According to PET-OMat-S (machine-learned potential), In2GaAlAs4 [I-4] has a volume of 26.4 Å³/atom.
At the PBE+D3(BJ) level, Ga3InN4 [P3m1, trigonal] shows a volume of 12.5 Å³/atom.
According to DFT-PBE, HgSnS2 [P4mm] has a calculated band gap of 0.00 eV.
At the PET-OMAD-S (machine-learned potential) level, In5AlN6 [R3] shows a volume of 14.5 Å³/atom.
At the DFT-PBE level, ZrZnP [P-62m, hexagonal] shows a density of states within about 0.2 eV of the Fermi level of 0.586 states/eV per atom.
At the DFT-PBE level, hexagonal barium titanium sulfide [P63/mmc, hexagonal] (under uniaxial strain of -1% in the [1-100] direction) shows an energy relative to the unstrained cell of 0.549 meV/atom and a uniaxial stress, positive in tension of -0.649 GPa.
According to GFN1-xTB (tight binding), ZrNb7 [P2/m, monoclinic] (-0.75% equibiaxial strain in (100)) (remark: doubtful: the cell isn't fully relaxed) has an energy relative to the unstrained cell of 2.249 meV/atom and a mean in-plane stress, positive in tension of -0.308 GPa.
At the SCAN level, WMoGe2Si2 [Cm, monoclinic] (+2.4% equibiaxial strain in (010)) shows a density of states within about 0.2 eV of the Fermi level of 0.139 states/eV per atom, an energy relative to the unstrained cell of 22.61 meV/atom and a mean in-plane stress, positive in tension of 10.30 GPa.
At the DFT-PBEsol level, KLaTi2O6 [Fm-3m, cubic] shows a mean electron mass of 0.54 m_e.
At the DFT-HSE06 level, Sb4SeTe5 [R-3m, rhombohedral] (remark: doubtful: the step to a band edge, which was taken from another method's bands, may not hold here) shows a calculated band gap of 0.00 eV.
At the DFT-PBEsol level, Be2BVO6 [R3, rhombohedral] shows a volume of 8.7 Å³/atom.
According to AM05, Hf3CN2 [C2/m, monoclinic] (remark: doubtful: it includes the strain energy of another functional's geometry) has an energy relative to the C2/m order with 50% unlike pairs of 9.721 meV/atom.
According to PBE+D3(BJ), WMoS2Te2 [P3m1, trigonal] has a calculated band gap of 0.41 eV.
At the DFT-PBEsol level, cubic strontium titanate [Pm-3m, cubic] (input space group Pmmm, No. 47) shows an energy of formation of -3.28 eV/atom. As measured, SrTiO3 (Pm-3m) has a formation enthalpy of -1671 kJ/mol (298 K, Kubaschewski's thermochemical tables).
At the DFT-PBE level, PbSrZr2O6 [Amm2] shows a calculated smallest direct gap of 3.654 eV.
At the DFT-PBEsol level, CsCu2Cl3 [Cmcm, orthorhombic] (+0.8% equibiaxial strain in (001)) shows a volume of 25.8 Å³/atom. When unstrained CsCu2Cl3 (Cmcm) is measured, the volume is 26.35 Å³/atom (diffraction).
According to DFT-r2SCAN, PtHgIn [P3m1, trigonal] (-3.6% equibiaxial strain in (0001)) has a density of states within about 0.2 eV of the Fermi level of 0.388 states/eV per atom and a mean in-plane stress, positive in tension of -2.633 GPa.
At the DFT (LDA) level, BaHfH6 [C2/m] shows a mean distance from the Ba site to its 8 nearest neighbours of 2.486 Å.
According to rVV10, 2H-tungsten disulfide [P63/mmc, hexagonal] has a bulk modulus of 60 GPa. In experiments on it, the bulk modulus is 61 GPa.
At the HSE06@PBE level, SnSi9 [I-4, tetragonal] shows a calculated smallest direct gap of 1.774 eV.
At the AM05 level, SnGeP2 [I-42d, tetragonal] shows an energy of formation of 0.16 eV/atom.
According to DFT-PBE, Sr2HfZrO6 [Pmma, orthorhombic] has a volume of 14.1 Å³/atom.
At the r2SCAN+D3(BJ) level, AlB5N6 [P-62m, hexagonal] shows a lattice constant a of 4.513 Å, a lattice constant c of 6.441 Å, a density of 2.413 g/cm³ and a mean distance to the nearest neighbour of 1.483 Å.
According to DFT-PBEsol, cubic SrZrO3 [Pm-3m] (+2% biaxial strain in the (111) plane) has a hole mass (harmonic mean over directions) of 1.281 m_e, an energy relative to the unstrained cell of 9.072 meV/atom and a mean in-plane stress, positive in tension of 5.428 GPa.
At the r2SCAN+D3(BJ) level, AlB2N2P [Cm, monoclinic] shows a mean electron mass of 0.78 m_e.
At the revPBE level, TaNb2 [Fmmm, orthorhombic] (-0.8% equibiaxial strain in (001)) shows a density of states within about 0.2 eV of the Fermi level of 1.451 states/eV per atom and a mean Fermi velocity of 4.622 10⁵ m/s.
At the PBE+D3(BJ) level, ZrPtS4 [P2/m] shows a hole mass (harmonic mean over directions) of 0.521 m_e.
At the DFT-PBE level, AlIn [P-6m2, hexagonal] (remark: without LO-TO splitting) shows a top optical phonon of 191 cm-1.
According to DFT-PBEsol, IrMoO5 [Pmma] has a density of states within about 0.4 eV of the Fermi level of 0.362 states/eV per atom.
According to DFT-PBEsol, Ge9Si [R3m] (-3.6% biaxial strain in the (0001) plane) has an energy relative to the unstrained cell of 33.84 meV/atom and a mean in-plane stress, positive in tension of -7.132 GPa.
At the DFT-PBEsol level, TiNbCo4 [Pmma, orthorhombic] shows a density of states within about 0.4 eV of the Fermi level of 1.442 states/eV per atom, a spin polarisation near the Fermi level of -3.48 % and a largest spin moment on one atom of 0.133 μB.
At the MACE-MPA-0 (machine-learned potential) level, Mg2Lu [P63/mmc, hexagonal] shows an energy of formation of 0.03 eV/atom.